CrNa3O4 (I-42m) was studied in TM, where its net magnetization equals 0.12 μ_B/atom.
CoTeCl (P-1) (at the lattice parameters of CoSeCl) was studied in r2SCAN+rVV10, where its mean nearest-neighbor separation equals 2.342 Å and its Te-site bond length averaged over the 3 nearest neighbours equals 2.449 Å.
Within r2SCAN+rVV10, MoRu2RhAl2 (P4mm) is found to have a calculated bandgap of 0.00 eV.
pentaniobium trisilicide (I4/mcm) (at 8 gigapascals) was studied in r2SCAN, where its density of states N(E) averaged over approximately E_F ± 0.4 eV equals 0.381 states/eV per atom.
Within AM05, NaCl-type stannous selenide is found to have a volume of 26.9 A^3/atom. Experimentally, it has a volume of 27.27 Å³/atom (diffraction).
Within optB88-vdW, TiNaCs2Cl6 (Fm-3m) is found to have a near-E_F spin polarization of 100 % and a highest spin moment of any atom of 0.900 Bohr magnetons.
Within LDA, Nb3WC2N2 (P3m1) is found to have a density of states N(E) averaged over approximately E_F ± 0.2 eV of 0.258 states/eV per atom.
Within PBEsol, CoPt2Mo (Cmcm) is found to have a ρ of 16.41 g cm⁻³, a mean nearest-neighbor separation of 2.631 Å, a unit-cell parameter a of 5.338 Å, a length of lattice vector b of 9.444 Å, a cell parameter along the c axis of 4.375 Å and a Pt-site bond length averaged over the 12 nearest neighbours of 2.701 Å.
HgSr2Ge (Pm-3m) was studied in HSEsol (remark: doubtful: it includes the strain energy of another functional's geometry), where its ΔE relative to the Fm-3m configuration equals -27.59 meV atom⁻¹.
Within PET-OMAD-S (machine-learned potential), GeSi8C (R3m) is found to have a c44 of 46.48 GPa, a VRH Poisson's ratio of 0.270, a calculated Vickers hardness (empirical relation) of 7.771 GPa, a polycrystalline longitudinal elastic wave velocity v_l of 7.610 km/s, a transverse acoustic velocity v_T in polycrystalline form of 4.270 km/s and a Debye temperature from elastic constants of 537.9 K.
InCoFe (I4mm) was studied in HSE06, where its density of states N(E) averaged over approximately E_F ± 0.2 eV equals 0.345 states/eV per atom, its near-E_F spin polarization equals -45.00 % and its highest spin moment of any atom equals 3.150 Bohr magnetons.
ordered ZrSe1.2Te0.8 (P-3m1) (under biaxial strain of -0.5% in the (0001) plane) was studied in HSE06, where its density of states N(E) averaged over approximately E_F ± 0.4 eV equals 0.178 states/eV per atom.